Task: estimate the PBE0@PBE result for an atomically thin sheet of GeSb₂SeTe₃ (+3.6% in-plane uniaxial strain perpendicular to the shortest lattice vector).
Answer: calculated lowest direct bandgap 1.367 eV

Q: What does PBE0+D3(BJ)-ATM give for zircon-type LuPO₄?
A: The calculated lowest direct bandgap is 8.459 eV.
In experiments on it, the optical gap is 8.6 eV (host exciton creation energy).

Q: What does GLLB-SC give for InAlN2 (P3m1)?
A: The calculated lowest direct bandgap is 2.047 eV.
Experimentally, Al0.5In0.5N (alloy, wurtzite, P63mc) has an optical gap of 2.56 eV (film, sputtered on sapphire, degenerate n-type 10^20-10^21 cm-3, Burstein-Moss shifted).

Q: What does LDA give for trigonal Zn₃HgS₄ (P3m1, #156) ((10-10) in-plane biaxial strain of -1%)?
A: The calculated lowest direct bandgap is 0.724 eV.